Formula, Space group, Theory, Mean atomic volume [Å^3/atom], experiment
TlLaOF₂, "P4/nmm, No. 129", vdW-DF-cx, 18.4, -
VBO₄, "I4̄, No. 82", r²SCAN+rVV10, 13.3, -
Sr₅La₇Cu₁₂O₃₆ (strontium lanthanum copper oxide), "C2, No. 5", DFT-r2SCAN, 11.3, -
chalcopyrite-type ZnSiP₂, -, HSE06+D3, 18.4, -
ZrIr₃B₂ (zirconium iridium boride), "P6/mmm, No. 191", DFT-r2SCAN, 12.9, -
PbZrSi2O8, P2/c, r²SCAN+rVV10, 11.2, -
1T-SiTe2, P-3m1, r²SCAN+rVV10, 27.9, -
Na₃LiMo₂O₈ (sodium lithium molybdenum oxide), "C2/c, No. 15", DFT-r2SCAN, 13.0, -
SrEuF₄ (strontium europium fluoride), "P4/mmm, No. 123", DFT-r2SCAN, 16.2, -
LiTiTe2, P-3m1, r²SCAN+rVV10, 23.4, -
NiAs-type PtPb, -, DFT-PBE, 23.1, volume 21.49 Å³/atom (diffraction)
AuThTe (gold thorium telluride), "P4/nmm, No. 129", r²SCAN+rVV10, 27.2, -
Tl₃GaS₃ (thallium gallium sulfide), "P1̄, No. 2", optB86b-vdW, 26.8, -
La3InB, Pm-3m, r²SCAN+rVV10, 30.1, -
Ba₂Pt intermetallic, "Pnnm, No. 58", DFT-PBE, 43.9, -
TaWB₆ (tantalum tungsten boride), "R3m, No. 160", DFT-r2SCAN, 9.4, -
AlB2-type PuB₂, "P6/mmm, No. 191", DFT-PBE, 11.4, volume 11.38 Å³/atom (diffraction)
IrSi2, Fm-3m, DFT-r2SCAN, 15.2, -
proustite Ag₃AsS₃, -, r²SCAN+rVV10, 20.9, "volume 20.85 Å³/atom (63 K, diffraction)"
ScTiRu₂ intermetallic, "Fm3̄m, No. 225", r²SCAN+rVV10, 15.1, -
Th₃CN₂, "Immm, No. 71", DFT-r2SCAN, 18.0, -
SrAuI (strontium gold iodide), "R3̄m, No. 166", rev-vdW-DF2, 35.4, -
TaNbC₂ (tantalum niobium carbide), "P4/mmm, No. 123", DFT-r2SCAN, 11.2, -
AcOF, "R3̄m, No. 166", r²SCAN+D4, 17.5, -